Computed values

| Crystal | Space group | Case | Method | Remark | Result | expt. |
|---|---|---|---|---|---|---|
| Ni3Pt3FeMn | Pmm2, orthorhombic | - | PBEsol | - | mass density 14.23 g/cm^3; mean NN distance 2.574 Å; lattice constant a 3.736 Å; b-axis length 3.754 Å; cell length c 7.255 Å; mean distance d_avg of the 12 nearest atoms from the Pt site 2.628 Å | - |
| PbCdO2 | P4mm, tetragonal | 1 GPa | rev-vdW-DF2 | doubtful | hole effective mass (harmonic mean over directions) 0.664 m_0 | - |
| MoSeS | C2/m, monoclinic | -2% (100) biaxial strain | r²SCAN+D3(BJ) | - | longest Mo–neighbour distance in the first coordination sphere 2.518 Å; ε⊥ (normal to the (100) plane) 0.871 % | - |
| A15 V3Pb | Pm-3n | - | r²SCAN | - | near-Fermi-level density of states (DOS, window half-width ≈ 0.2 eV) 1.276 states/eV per atom | - |
| tetragonal YOCl | - | - | PBE | - | hole effective mass (harmonic mean over directions) 0.980 m_0 | - |
| Mg3Lu | Pm-3m, cubic | - | r²SCAN | - | bulk modulus B0 44 GPa | - |
| FeVP2S6 | C2, monoclinic | +1% (001) biaxial strain | rVV10 | - | longest S–neighbour distance in the first coordination sphere 2.089 Å; ε⊥ (normal to the (001) plane) -0.521 % | - |
| SnKCsCl6 | F-43m, cubic | -0.8% axial strain in the [001] direction | WC | doubtful | hole effective mass (harmonic mean over directions) 1.870 m_0 | - |
| LuYO3 | P3m1, trigonal | under biaxial strain of -3% in the (0001) plane, other dimensions fixed | r²SCAN | - | mean NN distance 2.194 Å; shortest O–neighbor distance in the first coordination shell 2.116 Å; longest O–neighbour distance in the first coordination sphere 2.496 Å | - |
| Hg4SSe2Te | P3m1, trigonal | - | PET-OMAD-S (machine-learned potential) | - | volume 29.3 Å³ per atom | - |
| NbZrSrBaO6 | F-43m, cubic | +0.8% (110) biaxial strain | PBEsol | - | mass density 6.039 g/cm^3; mean NN distance 2.196 Å; shortest Sr–neighbor distance in the first coordination shell 2.879 Å; longest Sr–neighbour distance in the first coordination sphere 2.928 Å; ε⊥ (normal to the (110) plane) -0.638 % | - |
| LiCl | F-43m, cubic | - | GW (G0W0 from LDA) | - | theoretical electronic band gap 8.82 eV | LiCl (NaCl structure, Fm-3m): band gap 9.4 eV |
| FeLi2O3 | Cmc2_1, orthorhombic | -2% (100) biaxial strain | PBEsol | - | b-axis length 5.487 Å; cell length c 4.927 Å | - |
| V17MnGa2Ge4 | Pmm2 | - | PBE | - | enthalpy of formation -0.28 eV/atom | - |
| AlGaO3 | Cm, monoclinic | -2.25% (100) biaxial strain | GLLB-SC | - | theoretical electronic band gap 5.95 eV | AlGaO3 (alloy, R-3c): band gap 6.45 eV (film, XPS energy-loss onset) |
| TaNbB2 | Amm2 | +1% uniaxial strain along [100] | PET-MAD-S 1.6 (machine-learned potential) | - | ΔE vs. the undeformed cell 1.531 meV per atom; σ (uniaxial, tension positive) 4.302 GPa | - |